formula	space group	experimental value	method	remark	result
MnScThO5	I4mm	-	r2SCAN+U	the magnetic order is undecided	largest atomic moment 3.25 μB; magnetisation 0.48 T; lead of parallel spins over the best other order 0.0 meV per magnetic atom
RuWO6	P-1	-	r2SCAN+rVV10	-	largest atomic moment 0.82 μB; magnetisation 0.00 T; size of the spin polarisation at Fermi level 0.00 %
Mn2Ti3N5	R-3m	-	r2SCAN	-	largest atomic moment 3.89 μB; magnetisation 0.00 T; size of the spin polarisation at Fermi level 0.00 %; lead of parallel spins over the best other order -45 meV per magnetic atom
Zn2MnWS6	C2	-	r2SCAN+rVV10	-	largest atomic moment 4.02 μB; magnetisation 0.00 T; lead of parallel spins over the best other order -24 meV per magnetic atom
pyrochlore Gd2Ru2O7	-	-	r2SCAN	the magnetic order is undecided	largest atomic moment 6.83 μB; magnetisation 0.00 T
Ni3ZrO5	Cm	-	r2SCAN+U	-	largest atomic moment 1.66 μB; magnetisation 0.00 T; lead of parallel spins over the best other order -60 meV per magnetic atom
Mo2SiO5	R32	-	r2SCAN	-	largest atomic moment 0.34 μB; magnetisation 0.00 T; size of the spin polarisation at Fermi level 0.00 %
MgNb2RuSe6	P2/m	-	r2SCAN+rVV10	the magnetic order is undecided	largest atomic moment 0.11 μB; lead of parallel spins over the best other order 1 meV per magnetic atom
FeMoCl6	P-62m	-	r2SCAN+U+rVV10	-	largest atomic moment 4.03 μB; magnetisation 0.00 T; lead of parallel spins over the best other order -94 meV per magnetic atom
Ru2IrO7	Cc	-	r2SCAN+rVV10	-	largest atomic moment 0.77 μB; magnetisation 0.00 T; size of the spin polarisation at Fermi level 0.00 %; lead of parallel spins over the best other order -36 meV per magnetic atom
LiBaNi2Al4O11	R-3m	-	r2SCAN	the magnetic order is undecided	largest atomic moment 1.60 μB; magnetisation 0.06 T; lead of parallel spins over the best other order -3.3 meV per magnetic atom
Ni3GeS5	P63mc	-	r2SCAN+rVV10	-	largest atomic moment 1.42 μB; magnetisation 0.00 T; size of the spin polarisation at Fermi level 0.00 %; lead of parallel spins over the best other order -123 meV per magnetic atom
Cr3BO6	Pnma	-	r2SCAN	the magnetic order is undecided	largest atomic moment 2.31 μB; magnetisation 0.00 T; lead of parallel spins over the best other order -36 meV per magnetic atom
CrWO3	R-3	-	r2SCAN+U	-	largest atomic moment 2.41 μB; magnetisation 0.00 T; lead of parallel spins over the best other order -264 meV per magnetic atom
MoBO3	R-3c	-	r2SCAN	-	largest atomic moment 1.74 μB; magnetisation 0.00 T; lead of parallel spins over the best other order -33 meV per magnetic atom
NbV2O6	C2/m	-	r2SCAN+U	the magnetic order is undecided	largest atomic moment 1.30 μB; magnetisation 0.32 T; size of the spin polarisation at Fermi level 100 %; lead of parallel spins over the best other order 0.0 meV per magnetic atom
In2CrO3	P-3	-	r2SCAN+U	the magnetic order is undecided	largest atomic moment 2.47 μB; magnetisation 0.41 T; size of the spin polarisation at Fermi level 4 %; lead of parallel spins over the best other order 0.0 meV per magnetic atom
Na3PbTi2(CN2)6	P-31m	-	r2SCAN	the magnetic order is undecided	largest atomic moment 0.39 μB; magnetisation 0.04 T; lead of parallel spins over the best other order 0.0 meV per magnetic atom
V2OCl4	P-1	-	HSE06+D3	the magnetic order is undecided	largest atomic moment 1.50 μB; magnetisation 0.34 T; lead of parallel spins over the best other order 0.0 meV per magnetic atom
FeGaN2	I-42d	-	r2SCAN	-	largest atomic moment 3.38 μB; magnetisation 0.00 T; lead of parallel spins over the best other order -552 meV per magnetic atom
V3WFe8Ga4	Pm-3m	-	r2SCAN	-	largest atomic moment 2.16 μB; magnetisation 0.00 T; size of the spin polarisation at Fermi level 0.00 %
Sr2FeRuO6	P1	-	r2SCAN	-	largest atomic moment 3.78 μB; magnetisation 0.00 T; lead of parallel spins over the best other order -91 meV per magnetic atom
Au2RuO5	Cmmm	-	r2SCAN	-	largest atomic moment 0.58 μB; magnetisation 0.00 T; lead of parallel spins over the best other order -46 meV per magnetic atom
Pd6VSe2S6	R3	-	r2SCAN	the magnetic order is undecided	largest atomic moment 1.14 μB; magnetisation 0.04 T; lead of parallel spins over the best other order 0.0 meV per magnetic atom
RuV2O7	C2/c	-	r2SCAN+rVV10	-	largest atomic moment 0.91 μB; magnetisation 0.00 T; lead of parallel spins over the best other order -145 meV per magnetic atom
ZrFe5Ge	P4/nmm	-	r2SCAN	-	largest atomic moment 2.87 μB; magnetisation 1.57 T; size of the spin polarisation at Fermi level 48 %; lead of parallel spins over the best other order 29 meV per magnetic atom
Sr2CoSe4	P4/nmm	-	r2SCAN	-	largest atomic moment 2.22 μB; magnetisation 0.00 T; size of the spin polarisation at Fermi level 0.00 %; lead of parallel spins over the best other order -237 meV per magnetic atom
hexagonal FeScO3	-	FeScO3 (R3c): ordered moment = 3.71 μB (for Fe, 5 K, neutron powder diffraction)	r2SCAN+U	-	largest atomic moment 3.85 μB; magnetisation 0.00 T; lead of parallel spins over the best other order -178.6 meV per magnetic atom
ZnCr2Te4	Fd-3m	-	r2SCAN	-	largest atomic moment 3.14 μB; magnetisation 0.38 T; lead of parallel spins over the best other order 11 meV per magnetic atom
NiPd3Au7	Cm	-	PBEsol	the magnetic order is undecided	largest atomic moment 0.32 μB; magnetisation 0.02 T; size of the spin polarisation at Fermi level 39 %; lead of parallel spins over the best other order 0.0 meV per magnetic atom
MnAl3N4	P-4m2	-	r2SCAN	-	largest atomic moment 3.18 μB; magnetisation 0.00 T; size of the spin polarisation at Fermi level 0.00 %; lead of parallel spins over the best other order -18 meV per magnetic atom
Nb12CrMn3	Fm-3	-	r2SCAN	-	largest atomic moment 3.41 μB; magnetisation 0.31 T; size of the spin polarisation at Fermi level 13 %; lead of parallel spins over the best other order 63 meV per magnetic atom